DFT results

Calculations on CaV2O4 (space group Pnma) with r2SCAN+rVV10 yield a largest atomic moment of 1.44 μB, a magnetisation of 0.00 T and a lead of parallel spins over the best other order of -31 meV per magnetic atom. In the lab, CaV2O4 (Pnma) shows an ordered moment of 1.06 μB (CaFe2O4 type, powder, for V, 4.2 K, neutron diffraction).

With r2SCAN, we obtain for η-Ni$_2$Ti$_4$O a largest atomic moment of 0.46 μB, a magnetisation of 0.40 T, a size of the spin polarisation at Fermi level of 43 % and a lead of parallel spins over the best other order of 7 meV per magnetic atom.

Calculations on MnBa$_2$O$_4$ (space group Pnma, #62) with r2SCAN yield a largest atomic moment of 2.17 μB, a magnetisation of 0.00 T and a lead of parallel spins over the best other order of -8 meV per magnetic atom.

Calculations on NiCrTiS4 (space group Imma) with r2SCANh yield a largest atomic moment of 2.79 μB and a magnetisation of 0.19 T.